Calculated properties

We ran r²SCAN on Sr₄PBiO (space group I4mm) and found that its lattice constant a is 4.885 Å, its lattice constant c is 17.26 Å, its density is 4.890 g/cm³ and its mean distance to the nearest neighbour is 2.757 Å.
When Al3PAs2 (space group P63mc) is calculated with r²SCAN, the lattice constant a is 3.956 Å, the lattice constant c is 19.52 Å, the density is 3.285 g/cm³, the mean distance to the nearest neighbour is 2.413 Å, the shortest distance from As to its first shell of neighbours is 2.437 Å and the longest distance from As to its first shell of neighbours is 2.465 Å.
We ran r²SCAN on ZnBaTe₂O₇ (space group Ama2) (pressure: 7.5 GPa) and found that its lattice constant a is 5.511 Å, its lattice constant b is 14.56 Å, its lattice constant c is 7.208 Å, its density is 6.543 g/cm³, its mean distance to the nearest neighbour is 1.970 Å and its shortest distance from Ba to its first shell of neighbours is 2.710 Å. In the lab, ZnBaTe2O7 (Ama2) shows a = 5.55, b = 15.316, c = 7.31 Å (296 K, diffraction, on the paper's own axes).
When O3-MoLiO₂ is calculated with r²SCAN, the lattice constant a is 2.769 Å, the lattice constant c is 16.07 Å, the density is 6.299 g/cm³, the mean distance to the nearest neighbour is 2.069 Å and the mean distance from Mo to its 6 nearest neighbours is 2.119 Å. When it is measured, a = 2.866, c = 15.474 Å (neutron powder diffraction).
When zircon-type ScVO4 (space group I41/amd) is calculated with r²SCAN, the lattice constant a is 6.798 Å, the lattice constant c is 6.132 Å, the density is 3.748 g/cm³, the mean distance to the nearest neighbour is 1.778 Å and the shortest distance from V to another atom is 1.707 Å. In the lab, ScVO4 (I41/amd) shows a = 6.788, c = 6.139 Å (296 K, diffraction) and a density of 3600 kg/m³, or 3.6 g/cm³.
When NiAs-type scandium monotelluride (space group P6₃/mmc) is calculated with GGA-PBEsol, the lattice constant a is 4.047 Å, the lattice constant c is 6.942 Å, the density is 5.821 g/cm³ and the mean distance to the nearest neighbour is 2.910 Å. Measurements on it find a = 4.12, c = 6.748 Å (NiAs type, 298 K) and a density of 5.65 g/cm³ (hexagonal, 298 K).
When Rh5Ni (space group P4/mmm) (at 4 GPa) is calculated with r²SCAN, the lattice constant a is 2.668 Å, the lattice constant c is 10.97 Å, the density is 12.19 g/cm³, the mean distance to the nearest neighbour is 2.605 Å and the mean distance from the Ni site to its 12 nearest neighbours is 2.584 Å.
When TaZr₂SiC₄ (space group P3m1) ((112̄0) in-plane biaxial strain of +3%) is calculated with r²SCAN, the lattice constant a is 3.465 Å, the lattice constant c is 11.73 Å, the density is 6.144 g/cm³, the mean distance to the nearest neighbour is 2.063 Å, the shortest distance from C to its first shell of neighbours is 2.001 Å and the longest distance from C to its first shell of neighbours is 2.243 Å.